compound  symmetry  case  method  remark  result  experiment
Cu2Zn (001) surface  Cmcm, #63  film thickness 5.5 Å  PBEsol  -  calculated band gap 0.00 eV  -
Cd4ZnS2Se3 (100) surface  Imm2, #44  film thickness 6.2 Å  optB88-vdW  doubtful: it includes the strain energy of another functional's geometry  surface energy 0.51 J/m²  -
Ti4CN3  P4/mmm, #123  -  PET-OMat-S (machine-learned potential)  -  shear modulus (Hill average) 173.8 GPa; Young's modulus (Hill average) 427.5 GPa; elastic constant C11 488.4 GPa; elastic constant C12 171.0 GPa; elastic constant C13 135.2 GPa; elastic constant C33 515.6 GPa  -
Ga2AlAs3  Imm2  (010) surface, 18.1 Å film  PBEsol  -  electron affinity 4.30 eV  -
Ga2TeSe  P3m1, #156  two-dimensional (2D) nanosheet, 1L  PBEsol+D3(BJ)  doubtful  electron affinity 4.02 eV  -
BaSrO2  C2/m  La substituting for Sr, under -3.6% of biaxial strain in the (11-20) plane ({110} on the underlying cubic axes), 11.1% La  PBEsol  -  lattice constant a 6.278 Å; lattice constant b 3.839 Å; lattice constant c 6.308 Å; mean distance from the doped site to its 6 nearest neighbours 2.458 Å; change in volume per atom -0.377 %  -
TiSnS3Se  P3m1, #156  neutral titanium-on-tin antisite (next to 6 S), 36 atoms per supercell, pure elements as reference  r2SCAN+D3(BJ)-ATM  doubtful: it includes the strain energy of another functional's geometry  formation energy -2.45 eV  -
pyrite-type PdSe2 (001) surface  -  film thickness 9.4 Å  RPBE  -  work function 4.72 eV  PdSe2 (puckered pentagonal layered, Pbca): work function = 4.88 eV (film, 20 layers, Kelvin probe force microscopy)